We ran PBEsol on ordered Hf₀.₅Ti₀.₅S₂ (Pc) and found that its formation energy from the elements is -1.35 eV per atom.

When Mg₂AsH (P4/mmm) is calculated with PBEsol, the V/N is 16.1 Å³/atom.

We ran PBEsol on a 2D sheet of NbW₂S₆ (uniaxial ε = -1.2% along the shortest lattice translation) and found that its work function Φ is 5.76 eV.

When Li₃PS₄ (I4̄2m) ((110)-plane biaxial strain: -0.75%) is calculated with HSE06@PBE, the calculated smallest valence-to-conduction band gap at the same k-point is 3.906 eV.

We ran PBE on Pb2O3 (P21/c) (+1.2% uniaxial strain along [100]) and found that its direction-averaged hole mass mh (harmonic mean) is 2.773 m_e, its E(ε) − E(0) is 0.795 meV/atom and its longitudinal stress in uniaxial tension (+) or compression (−) is 1.266 GPa.

When WGeSi₂O₈ (C2/m) (uniaxial strain ε = -0.5% along [010]) is calculated with PBEsol, the a-axis lattice constant is 8.732 Å, the unit-cell parameter b is 5.788 Å, the c lattice constant is 4.365 Å, the mass density is 6.636 g/cm^3, the nearest-neighbor distance averaged over all atoms is 1.824 Å and the shortest W–neighbor distance in the first coordination shell is 1.966 Å.

We ran HSEsol on a 2D sheet of CNH₆F and found that its calculated bandgap is 6.57 eV.

We ran vdW-DF2 on ordered In₀.₂Al₀.₈Sb (R3m) (under 2 GPa) and found that its direction-averaged hole mass mh (harmonic mean) is 0.180 m_e.

We ran RPBE on Ba2ZrTiO6 (Amm2) (+2% biaxial strain in the (100) plane, other dimensions held) and found that its calculated bandgap is 2.94 eV. When unstrained Ba2ZrTiO6 (alloy, Pm-3m) is measured, the band gap is 3.3 eV (diffuse reflectance).

We ran CHGNet 0.3.0 (machine-learned potential) on BaSrCa₂Ti₄O₁₂ (I4/mmm) ((001)-plane biaxial strain: +3%) and found that its E(ε) − E(0) is 19.98 meV/atom and its average of the two in-plane principal stresses (tension taken as positive) is 8.473 GPa.

When SnS2 (I-42d) is calculated with PET-MAD-S 1.6+D3(BJ) (machine-learned potential), the V/N is 26.9 Å³/atom.

We ran HSE06@PBE on KBiF₄ (R3̄m) and found that its calculated bandgap is 6.15 eV.

We ran GFN1-xTB (tight binding) on MoSeS (C2/m) (-1% biaxial strain in the (100) plane) (remark: doubtful: it relaxed to a cell whose proportions differ from the given one's by over 8%) and found that its direction-averaged hole mass mh (harmonic mean) is 1.360 m_e, its E(ε) − E(0) is 2.021 meV/atom and its average of the two in-plane principal stresses (tension taken as positive) is -1.741 GPa.

We ran PBE+D3(BJ) on CaTiO₂I₂ (P4mm) (under 2 GPa) and found that its calculated bandgap is 0.00 eV.

When a 2D sheet of ordered W₀.₅Mo₀.₅Se₂ is calculated with MACE-MPA-0+D3(BJ) (machine-learned potential), the formation energy from the elements is -0.56 eV per atom.

When SnZnSe₂ (R3̄m) is calculated with PET-OMat-S (machine-learned potential), the formation energy from the elements is -0.40 eV per atom.

When ZnAl₂Se₄ (Aem2) is calculated with PBE, the formation energy from the elements is -0.82 eV per atom.

We ran LDA on Lu (P6₃/mmc) and found that its V/N is 26.1 Å³/atom. Measurements on it find a volume of 29.69 Å³/atom (diffraction).

When ordered Cd₀.₅Hg₀.₅Te (P3m1) (biaxially strained by +1.5% in the (0001) plane, cell otherwise fixed) is calculated with LDA, the E(ε) − E(0) is 4.773 meV/atom and the average of the two in-plane principal stresses (tension taken as positive) is 1.457 GPa.

We ran PET-OMAD-S (machine-learned potential) on HfWTaC₃ (P3m1) (remark: without LO-TO splitting) and found that its highest Γ-point phonon frequency is 689 cm^-1.

We ran r2SCAN+D3(BJ) on Al₂NP (P3m1) and found that its D(E) averaged from about 0.4 eV below to about 0.4 eV above EF is 0.136 states/eV per atom.

We ran SevenNet-0 (machine-learned potential) on C40 VSi₂ (P6₄22) (uniaxial strain ε = -2.4% along [112̄0]) and found that its E(ε) − E(0) is 3.587 meV/atom and its longitudinal stress in uniaxial tension (+) or compression (−) is -3.935 GPa.

We ran PET-OMAD-S (machine-learned potential) on rutile GeO₂ (uniaxial strain ε = -3.6% along [001]) (remark: without LO-TO splitting) and found that its highest Γ-point phonon frequency is 821 cm^-1. Measurements on unstrained GeO2 (rutile-type, P42/mnm) find a highest zone-centre phonon of 873 cm⁻¹ (300 K, micro-Raman spectroscopy).

We ran PBE on Ta₂Ag (P3̄m1) and found that its ΘD (elastic) is 227.0 K.

When Li₂P₃ (C2/m) is calculated with PBE+D3(BJ), the mass density is 1.980 g/cm^3, the nearest-neighbor distance averaged over all atoms is 2.263 Å, the a-axis lattice constant is 5.838 Å, the unit-cell parameter b is 15.16 Å, the c lattice constant is 4.409 Å and the conventional unit cell angle β is 113.3 degrees.

We ran HSE06 on Li2As3 (C2/m) and found that its calculated smallest valence-to-conduction band gap at the same k-point is 1.165 eV.

When BaSrTi2O6 (Cm) is calculated with HSE06, the calculated smallest valence-to-conduction band gap at the same k-point is 4.106 eV. Experimentally, BaSrTi2O6 (alloy, Pm-3m) has a smallest direct gap of 3.96 eV (film, optical transmittance).

When Cr (Im-3m) is calculated with PBE (remark: doubtful), the a-axis lattice constant is 2.849 Å, the mass density is 7.468 g/cm^3 and the nearest-neighbor distance averaged over all atoms is 2.467 Å. Experiment gives it a = 2.885 Å (annealed, X-ray diffraction) and a density of 7.18 g/cm³ (293 K).

We ran PBEsol on AlNbO₄ (P4̄m2) and found that its a-axis lattice constant is 3.377 Å, its c lattice constant is 5.118 Å, its mass density is 5.232 g/cm^3 and its nearest-neighbor distance averaged over all atoms is 1.901 Å.

When Cd (I4/mmm) is calculated with rev-vdW-DF2, the V/N is 22.5 Å³/atom. In experiments on Cd (P63/mmc), the volume is 21.59 Å³/atom (diffraction).

We ran PBE on In6PAs3Sb2 (P3m1) (+2.4% biaxial strain in the (0001) plane) and found that its V/N is 25.6 Å³/atom.

We ran PBEsol on LiNiP₂O₇ (C2) ((100)-plane biaxial strain: +1.6%) and found that its D(E) averaged from about 0.4 eV below to about 0.4 eV above EF is 0.257 states/eV per atom, its DOS spin polarization near EF is 53.19 %, its maximum spin magnetic moment on a single atom is 0.840 Bohr magnetons, its E(ε) − E(0) is 3.454 meV/atom and its average of the two in-plane principal stresses (tension taken as positive) is 3.332 GPa.